Calculated properties

KY2CuS4 [Cmcm], +0.5% biaxial strain in the (001) plane / DFT (PBEsol) / cell volume per atom: 22.1 Å³/atom [experimental value: unstrained KY2CuS4 (Cmcm): volume = 22.50 Å³/atom (diffraction)]
TiMoCoAl [Pmmm], -1.5% biaxial strain in the (010) plane / WC / cell volume per atom: 13.5 Å³/atom